DFT results

* Cu in Fm$\bar{3}$m: PBE elastic stiffness constant C$_{44}$ 77.67 GPa, VRH Poisson's ratio 0.338, longitudinal acoustic velocity (polycrystalline average) 4.828 km/s, transverse wave speed c$_{T}$ in a polycrystalline solid 2.390 km/s, Θ$_{D}$ (elastic) 348.8 K [measured: C44 75.8 GPa (fcc), Poisson's ratio 0.35 (fcc, 293 K), longitudinal speed of sound 4.76 km/s (polycrystal, 295 K), transverse speed of sound 2.27 km/s (298 K), Debye temperature 345 K (approximate)]
* Au1 Fe1 Pd6 in P4/mmm: EAM (force field) elastic stiffness constant C$_{44}$ 71.10 GPa, VRH Poisson's ratio 0.381, longitudinal acoustic velocity (polycrystalline average) 4.480 km/s, transverse wave speed c$_{T}$ in a polycrystalline solid 1.962 km/s, Θ$_{D}$ (elastic) 269.6 K
* Al1 In1 N4 Y2 in P3m1: PET-OMat-S (machine-learned potential) elastic stiffness constant C$_{44}$ 31.01 GPa
* hcp Li in P6$_{3}$/mmc: PET-MAD-S 1.6 (machine-learned potential) elastic stiffness constant C$_{44}$ 4.33 GPa, VRH Poisson's ratio 0.314, longitudinal acoustic velocity (polycrystalline average) 6.198 km/s, transverse wave speed c$_{T}$ in a polycrystalline solid 3.229 km/s, Θ$_{D}$ (elastic) 389.1 K [measured: Debye temperature 355 K (hcp, calorimetric, low-temperature limit); Li (bcc, Im-3m): Poisson's ratio 0.36 (298 K), longitudinal speed of sound 6030 m/s, or 6.03 km/s (293 K); Li (phase not stated): transverse speed of sound 2820 m/s (83 K)]
* Cs2 Cu1 K3 O2 Te1 in P$\bar{4}$m2: MACE-MPA-0 (machine-learned potential) elastic stiffness constant C$_{44}$ 6.46 GPa, VRH Poisson's ratio 0.312, longitudinal acoustic velocity (polycrystalline average) 3.100 km/s, transverse wave speed c$_{T}$ in a polycrystalline solid 1.621 km/s, Θ$_{D}$ (elastic) 166.8 K
* Ag1 C4 Cs4 Rh1 in P$\bar{3}$m1: PET-OMat-S (machine-learned potential) elastic stiffness constant C$_{44}$ 2.27 GPa
* beta-Sn$_{3}$N$_{4}$ in P6$_{3}$/m: PBEsol elastic stiffness constant C$_{44}$ 33.78 GPa, VRH Poisson's ratio 0.375, H$_{V}$ (empirical estimate) 4.735 GPa, longitudinal acoustic velocity (polycrystalline average) 5.155 km/s, transverse wave speed c$_{T}$ in a polycrystalline solid 2.306 km/s, Θ$_{D}$ (elastic) 303.7 K [measured: Sn3N4 (Fd-3m): nanoindentation hardness 13 GPa (polycrystal, load 0.003 N, nanoindentation)]
* Ga5InP6 in P3m1: PET-OMat-S (machine-learned potential) elastic stiffness constant C$_{44}$ 39.63 GPa, VRH Poisson's ratio 0.244, H$_{V}$ (empirical estimate) 6.710 GPa, longitudinal acoustic velocity (polycrystalline average) 5.636 km/s, transverse wave speed c$_{T}$ in a polycrystalline solid 3.281 km/s, Θ$_{D}$ (elastic) 388.1 K
* Ge1 Mg1 N2 in P3m1: RPBE elastic stiffness constant C$_{44}$ 51.59 GPa
* In4 S2 Se1 Te1 in P3m1: PET-OMAD-S+D3(BJ) (machine-learned potential) elastic stiffness constant C$_{44}$ 8.04 GPa
* Ag1 Sc1 Se2 in P4/mmm: PET-OMat-S (machine-learned potential) elastic stiffness constant C$_{44}$ 11.40 GPa, VRH Poisson's ratio 0.370, longitudinal acoustic velocity (polycrystalline average) 4.146 km/s, transverse wave speed c$_{T}$ in a polycrystalline solid 1.883 km/s, Θ$_{D}$ (elastic) 227.2 K
* 4H-Ge: GFN1-xTB (tight binding) elastic stiffness constant C$_{44}$ 27.37 GPa, VRH Poisson's ratio 0.304, H$_{V}$ (empirical estimate) 4.760 GPa, longitudinal acoustic velocity (polycrystalline average) 4.759 km/s, transverse wave speed c$_{T}$ in a polycrystalline solid 2.525 km/s, Θ$_{D}$ (elastic) 289.7 K [measured: Ge (Fd-3m): Poisson's ratio 0.27 (298 K), Knoop hardness 750 kgf/mm², or 7.35 GPa, longitudinal speed of sound 5.5 km/s (single crystal); Ge (cubic, Fd-3m): transverse speed of sound 3.2 km/s; Ge (diamond cubic, Fd-3m): Debye temperature 378 K (calorimetric, from low-temperature heat capacity)]